Calculated properties

PdSe2I6 [P-1] / optB86b-vdW / cell volume per atom: 35.4 Å³/atom
Sr2Bi2Te5 [P-3m1] / r2SCAN+rVV10 / magnetic moment per atom: 0.00 Bohr magnetons per atom
LaNiGe3(511) surface [Cmmm], no spin / r2SCAN / surface formation energy: 1.17 J/m²
calcite-type scandium borate / GW (G₀W₀@r2SCAN) / theoretical energy gap: 7.60 eV
Na4VO4(01-1) surface [P-1] / r2SCAN / E_vac − E_VBM: 2.44 eV
CaNi2Ge2 [I4/mmm] / r2SCAN / formation energy from the elements: -0.56 eV per atom
CaCuBi [P6_3/mmc], compare: mixture / RPBE against the same mixture relaxed again / RPBE formation energy with respect to the mixture of competing phases: 31 meV/atom
inverse Heusler Fe2CoSi [F-43m] / PBEsol / compression modulus: 248 GPa
AlSI [P2_1/c] / r2SCAN / shear modulus: 7 GPa / modulus of elasticity: 18 GPa
Cu2InAlSe4 [I-4] / HSE06 / theoretical energy gap: 1.47 eV
antimony pentoxide (Sb2O5) [C2/c] / r2SCAN+rVV10 / cell volume per atom: 11.4 Å³/atom [experiment: volume 11.37 Å³/atom (diffraction)]
GaAl(PO4)2(10-1) surface [C2] / r2SCAN / E_vac − E_VBM: 8.31 eV